| crystal | symmetry | case | method | remark | result | lab value |
|---|---|---|---|---|---|---|
| GeSiCSn | Cm, #8 | +3% (001) biaxial strain | PBE+D3(BJ) | - | electronic DOS in a window of about ±0.2 eV centered on the Fermi energy 0.088 states/eV per atom | - |
| HfSiC₂ | P3m1, #156 | - | PET-OMat-S (machine-learned potential) | - | elastic stiffness constant C11 288.1 GPa; elastic stiffness constant C12 96.55 GPa; elastic stiffness constant C13 89.07 GPa; elastic stiffness constant C33 352.7 GPa; elastic stiffness constant C44 -30.21 GPa | - |
| Ag₃Sb | Pmm2, #25 | +1.5% (001) biaxial strain | GGA-PBEsol | - | V/N 19 A^3/atom | unstrained Ag3Sb (Pmm2): volume = 18.69 Å³/atom (diffraction) |
| Fe3Al | Fm-3m | - | GGA-PBE | - | electronic DOS in a window of about ±0.2 eV centered on the Fermi energy 0.889 states/eV per atom; average Fermi velocity 2.598 10⁵ m/s; spin polarization ratio near the Fermi energy -51.70 %; largest atomic spin magnetic moment 2.453 μB | ordered moment = 2.14 μB (D03, for Fe, the other Fe site, not Fe1) |
| CuNi₂Co₂ | R3m, #160 | +0.75% (0001) biaxial strain | LDA | - | net magnetic moment μ 0.9 μ_B/atom | - |
| SnS | Pnma, #62 | uniaxially strained by +2% along [001] | SevenNet-l3i5 (machine-learned potential) | - | strain-induced change in total energy 0.459 meV per atom; uniaxial tensile stress (negative in compression) 0.285 GPa | - |
| ordered Zr₀.₅Ti₀.₅V₂Si₆ | P2, #3 | +2.25% shear deformation between [100] and [010] | GGA-PBE | - | electronic DOS in a window of about ±0.4 eV centered on the Fermi energy 0.367 states/eV per atom | - |
| Y₂O₂Se | P3̄m1, #164 | +2% axial strain along [0001] at fixed cross-section | LAK | - | electron effective mass m* 0.67 m0 | - |
| SnNi₂Ga₂ | P4/mbm, #127 | - | GGA-PBEsol | - | electronic DOS in a window of about ±0.2 eV centered on the Fermi energy 0.440 states/eV per atom | - |
| InGa2Al3As6 | Cm | -1.5% biaxial strain in the (001) plane, other dimensions held | GGA-PBEsol | - | strain-induced change in total energy 6.019 meV per atom; average in-plane normal stress (+ tensile, − compressive) -2.730 GPa | - |
| Li₃PS₄ | I4̄2m, #121 | +2% axial strain along [110] at fixed cross-section | PET-OMat-S (machine-learned potential) | without LO-TO splitting | highest optical phonon frequency at Γ 513 1/cm | - |
| SnSi₆Ge₇ | R3, #146 | +1.6% biaxial strain in (0001), no Poisson relaxation | PBE0@PBE | - | calculated lowest direct bandgap 2.184 eV | - |